{"formula": "ordered NaTa0.5Nb2.5O8", "sg": "P1, no. 1", "xc": "HSE06", "theoretical VBM–CBM gap [eV]": 4.41}
{"formula": "ordered In0.5Al0.5N", "sg": "I-42d, no. 122", "case": "under uniaxial strain of -1.5% in the [001] direction, other dimensions fixed", "xc": "r²SCAN", "mean nearest-neighbor separation [angstrom]": 1.954, "minimum distance from In to its nearest neighbors [angstrom]": 2.156, "distance from indium to the furthest atom in its first coordination sphere [angstrom]": 2.156}
{"formula": "WNbRuNi", "sg": "P-1, no. 2", "xc": "PBEsol", "atomic volume [Å3/atom]": 14.1}
{"formula": "Na2Ga2Se3Te", "sg": "C2", "xc": "PBEsol", "CBM effective mass [m_0]": 0.20}
{"formula": "InCu", "sg": "P63/mmc, no. 194", "xc": "r2SCAN-L", "heat of formation [eV/atom]": 0.01}
{"formula": "KAg2PSe4", "sg": "I-42m, no. 121", "case": "using the KAg2PS4 cell parameters", "xc": "r2SCAN+D4", "theoretical VBM–CBM gap [eV]": 0.92}
{"formula": "cubic calcium zirconium trioxide", "xc": "HSE06", "theoretical VBM–CBM gap [eV]": 4.90}
{"formula": "Y2Co2In", "sg": "Immm, no. 71", "xc": "HSE06", "density of states within about 0.4 eV of the Fermi energy [states/eV per atom]": 0.377, "spin polarization near E_F [%]": -9.27, "largest atomic spin magnetic moment [μB]": 1.916}
{"formula": "L12 Cu3Pt", "xc": "LAK", "density of states within about 0.2 eV of the Fermi energy [states/eV per atom]": 0.381, "Fermi-surface average of v_F [10⁵ m/s]": 6.076}
{"formula": "TiSiC2", "sg": "P-4m2, no. 115", "case": "under uniaxial strain of +2% in the [001] direction, other dimensions fixed", "xc": "GW (G₀W₀@PBEsol)", "theoretical minimum direct band gap [eV]": 0.760}
{"formula": "Au2Ag5", "sg": "C2/m, no. 12", "xc": "PET-OMat-S (machine-learned potential)", "bulk elastic modulus [GPa]": 100}
{"formula": "TaIr", "sg": "I41/amd, no. 141", "xc": "r2SCAN-L", "atomic volume [Å3/atom]": 16.2, "measured": "TaIr (Pmma): volume = 15.47 Å³/atom (diffraction)"}
{"formula": "Nb2PbC", "sg": "P63/mmc", "xc": "PBEsol", "remark": "without LO-TO splitting", "highest phonon wavenumber at q = 0 (without LO–TO splitting) [1/cm]": 645}
{"formula": "ordered Sn0.125Si0.875", "sg": "R3, no. 146", "case": "ε_biax = +4.5% in the (0001) plane, all other strains zero", "xc": "SCAN0", "energy relative to the unstrained structure [meV per atom]": 46.55, "mean biaxial stress (tension positive) [GPa]": 7.946}
{"formula": "MoNb4N5", "sg": "P-6m2, no. 187", "xc": "r²SCAN", "atomic volume [Å3/atom]": 10.7}
{"formula": "V4AlC2P", "sg": "P-6m2, no. 187", "xc": "PET-OMAD-S (machine-learned potential)", "lowest zone-center optical phonon frequency (negative if imaginary) [1/cm]": 134.3}